Computed values

AlBN₂ in P-4m2 (at 2.5 GPa) was studied in SevenNet-0+D3(BJ) (machine-learned potential), where its volume equals 7.9 Å3/atom.
HfZrCrMo₃ in R3m was studied in r2SCAN, where its minimum optical phonon frequency ω_min at the Γ point (imaginary modes negative) equals 138.2 1/cm.
Within PBEsol, Pb₃MgSe₂Te₂ in R3m (+2% biaxial strain in the (10-10) plane, other dimensions held) is found to have a ΔE vs. the undeformed cell of 7.790 meV/atom and an average in-plane stress (tensile positive) of 2.038 GPa.
Within SCAN+rVV10, Rb₄RuO₄ in C2/m (+3.38% shear strain between [100] and [010]) is found to have a magnetic moment of 0.22 μB per atom.
Within HSE06+D3(BJ), IBr in P21/c (at 1 GPa) (remark: doubtful: it relaxed to a cell whose proportions differ from the given one's by over 8%) is found to have a computed smallest valence-to-conduction band gap at the same k-point of 2.686 eV.
HgGa₂S₂Se₂ in C2 (+4.5% shear strain between [100] and [010]) was studied in PBEsol (remark: without LO-TO splitting), where its highest optical phonon frequency at Γ equals 342 1/cm.
ZrScRu₂Co₄C₂ in I4/mmm was studied in PBEsol, where its enthalpy of formation equals -0.33 eV per atom.
Y₆Al₂CrN₃ in C2/m was studied in HSEsol (remark: not the ground state), where its N(E) within ~0.4 eV of E_F equals 0.432 states/eV per atom, its DOS spin polarization near E_F equals 5.06 % and its maximum local spin moment equals 4.550 μB.
MgHg4SSe4 in R3m was studied in PBEsol0, where its volume equals 27.1 Å3/atom.
Within PBEsol, MgSO₄ in Pmn2₁ is found to have a volume of 10.7 Å3/atom. Experiment gives MgSO4 (Pnma) a volume of 11.35 Å³/atom (diffraction).
Hf₃N₄ in R-3m was studied in evGW0@r²SCAN, where its computed energy band gap equals 1.69 eV. In the lab, Hf3N4 (cubic (c-Hf3N4), I-43d) shows a band gap of 1.8 eV.
NiSn in P6₃/mmc (on the lattice of AuSn) was studied in MACE-MPA-0 (machine-learned potential) (remark: without LO-TO splitting), where its highest optical phonon frequency at Γ equals 90 1/cm.
LaYMn2Ru2P4 in C222 was studied in HSE06, where its volume equals 15.5 Å3/atom.
LiTl₄Br₃I₂ in C2/m was studied in r2SCAN (remark: without LO-TO splitting), where its highest optical phonon frequency at Γ equals 371 1/cm.
Sr₃CdS₄ in Pm-3m was studied in PBEsol, where its longitudinal acoustic velocity (polycrystalline average) equals 4.899 km/s, its polycrystalline transverse sound velocity equals 2.800 km/s and its Debye temperature derived from elastic moduli equals 316.6 K.
Within r2SCAN, Cs₂SiS₃ in C2/m (-2.25% uniaxial strain along [010], other dimensions held) is found to have a ΔE vs. the undeformed cell of 2.049 meV/atom and a uniaxial stress σ (positive in tension) of -0.905 GPa.
Within PET-MAD-S 1.6 (machine-learned potential), HfMoCu in P4/nmm is found to have an enthalpy of formation of -0.16 eV per atom.
SnGe₂Si₅ in I-42m was studied in HSE06, where its minimum optical phonon frequency ω_min at the Γ point (imaginary modes negative) equals 98.15 1/cm.
Within MACE-MPA-0 (machine-learned potential), Sr₂Cu₂ZnO₂Se₂ in I4/mmm is found to have a minimum optical phonon frequency ω_min at the Γ point (imaginary modes negative) of 22.59 1/cm.
CaZrHf₂O₇ in C2 (+1% biaxial strain in the (001) plane) was studied in PBEsol, where its computed smallest valence-to-conduction band gap at the same k-point equals 4.632 eV.
Within PET-MAD-S 1.6 (machine-learned potential), Ta4P4Te3Se in C2 is found to have a polycrystalline transverse sound velocity of 2.733 km/s and a Debye temperature derived from elastic moduli of 335.7 K.
Within LDA, Sb₃Se₂ in R-3m (on the lattice of Sb3Te2) is found to have a N(E) within ~0.2 eV of E_F of 0.662 states/eV per atom.
Pb2ZnSn3S6 in C2/m (on the lattice of Pb2CdSn3S6) was studied in HSE06, where its computed energy band gap equals 0.94 eV.
Within r2SCAN, Hf2TiN in Cmmm is found to have a N(E) within ~0.2 eV of E_F of 0.583 states/eV per atom, an average band velocity magnitude at E_F of 3.219 10⁵ m/s, a free-carrier plasma energy averaged over all directions of 3.561 eV and a product of resistivity and electron mean free path, averaged over directions of 15.13 10⁻¹⁶ Ω m².
CaCd₅P₄ in P-3m1 was studied in PET-OMat-S (machine-learned potential), where its single-crystal elastic constant C11 equals 84.44 GPa, its single-crystal elastic constant C12 equals 64.66 GPa, its single-crystal elastic constant C13 equals 34.31 GPa, its single-crystal elastic constant C33 equals 83.31 GPa and its single-crystal elastic constant C44 equals -13.29 GPa.
Within rVV10, TaVSn₂ in I4mm (remark: doubtful: it includes the strain energy of another functional's geometry) is found to have a formation energy referenced to the I4/mmm phases of VSn and TaSn of 14.42 meV/atom.
Zr2InMg in P4/mmm (on the lattice of Zr2InAl) was studied in HSE06, where its N(E) within ~0.2 eV of E_F equals 0.721 states/eV per atom and its average band velocity magnitude at E_F equals 3.820 10⁵ m/s.
Within PET-OMat-S (machine-learned potential), zincblende InSb is found to have a volume of 36.5 Å3/atom. Experiment gives InSb (F-43m) a volume of 33.98 Å³/atom (diffraction).
Within r²SCAN+SOC, Ta₃NbV₂N₆ in P-6 is found to have an enthalpy of formation of -1.23 eV per atom.
CaReF₆ in R-3m (on the lattice of SrReF6) was studied in HSE06, where its magnetic moment equals 0.38 μB per atom.
TiW₂Ru in Immm was studied in PBEsol, where its ν (Hill average) equals 0.297, its longitudinal acoustic velocity (polycrystalline average) equals 5.547 km/s, its polycrystalline transverse sound velocity equals 2.979 km/s and its Debye temperature derived from elastic moduli equals 401.6 K.
Within PBEsol, α-V₂O₅ in Pmmn (+3% biaxial strain in the (100) plane, other dimensions held) is found to have a ΔE vs. the undeformed cell of 9.592 meV/atom and an average in-plane stress (tensile positive) of 3.728 GPa.